Calculations on monoclinic TiMoS₃ in #11 ((001)-plane biaxial strain: -2.25%) with MACE-MPA-0 (machine-learned potential) yield a volume of 16.5 Å³ per atom.

Calculations on perovskite-type Mn₄C in #221 ((111)-plane biaxial strain: -3%) with optB86b-vdW (remark: doubtful) yield a volume of 10.2 Å³ per atom.

Experimentally, CdS (F-43m) has a volume of 24.81 Å³/atom (diffraction). Calculations on trigonal CdS in #156 with Stillinger-Weber (force field) yield a volume of 24.8 Å³ per atom.

Calculations on monoclinic HfZr₃Ti₂N₆ in #8 ((001)-plane biaxial strain: -0.5%) with PBEsol yield a volume of 10.9 Å³ per atom.

With MACE-MPA-0+D3(BJ) (machine-learned potential), we obtain for ZrSn4S10 in P-3m1 a volume of 22.0 Å³ per atom.

Calculations on trigonal Sn₂PbSeTe₂ in #156 with PBEsol yield a volume of 30.2 Å³ per atom.

With PBE, we obtain for hexagonal Mn₅Ge₃ in #193 a volume of 13.7 Å³ per atom.

Measurements on PtAs2 (Pa-3) find a volume of 17.71 Å³/atom (diffraction). With PBE+D3(BJ), we obtain for trigonal PtAs₂ in #164 (initial space group P31m) a volume of 18.1 Å³ per atom.

Calculations on CuAu-ordered In₀.₅Ga₀.₅Sb with PBE+D3 yield a volume of 32.2 Å³ per atom.

Calculations on rhombohedral ordered Sn₂.₅Ge₀.₅C₂ in #160 (under an applied pressure of 10 GPa) with PBEsol yield a volume of 16.5 Å³ per atom.

With PBE+D3+SOC, we obtain for trigonal Mg₂PCl in #156 a volume of 21.8 Å³ per atom.

With revPBE, we obtain for spinel CdAl₂O₄ a volume of 11.1 Å³ per atom.

Experimentally, unstrained TaSi2 (P6422) has a volume of 14.47 Å³/atom (diffraction). With PET-OMAD-S (machine-learned potential), we obtain for C40 TaSi2 in P6422 (+3% uniaxial strain along [1-100]) a volume of 14.6 Å³ per atom.

With r2SCAN+D4, we obtain for GaBNAs in P-6m2 a volume of 16.2 Å³ per atom.

Calculations on cubic antiperovskite La₃AlN (under an applied pressure of 1 GPa) with PBE yield a volume of 26.1 Å³ per atom.

With GFN1-xTB (tight binding), we obtain for orthorhombic Al₃P₂As in #44 (-1.5% uniaxial strain parallel to [001]) a volume of 21.3 Å³ per atom.

Calculations on orthorhombic Ag₄In₂SnSb in #25 (under an applied pressure of 3 GPa) with MACE-MPA-0 (machine-learned potential) yield a volume of 21.4 Å³ per atom.

Calculations on Ba2LaCu3O7 in Pmmm (+1% biaxial strain in the (001) plane) with PET-MAD-S 1.6 (machine-learned potential) yield a volume of 13.9 Å³ per atom.

With PBEsol, we obtain for tetragonal LaMnGa₂ in #123 ((001)-plane biaxial strain: -1.2%) a volume of 18.6 Å³ per atom.

Calculations on rhombohedral ordered GaP₀.₂As₀.₈ in #160 ((0001)-plane biaxial strain: +1%) with PBEsol yield a volume of 22.5 Å³ per atom.

Experiment gives Si (Fd-3m) a volume of 20.02 Å³/atom (298 K, diffraction). Calculations on lonsdaleite Si with PET-OMat-S (machine-learned potential) yield a volume of 20.4 Å³ per atom.

Calculations on monoclinic Ga₂Al₃P₂As₃ in #8 ((001)-plane biaxial strain: +1.2%) with PET-OMat-S (machine-learned potential) yield a volume of 22.8 Å³ per atom.

Measurements on TiS (R-3m) find a volume of 14.86 Å³/atom (diffraction). With AM05, we obtain for hexagonal TiS in #187 a volume of 14.4 Å³ per atom.

With PBE+D4, we obtain for orthorhombic In₂GaAlAs₄ in #25 ((100)-plane biaxial strain: -0.8%) a volume of 25.2 Å³ per atom.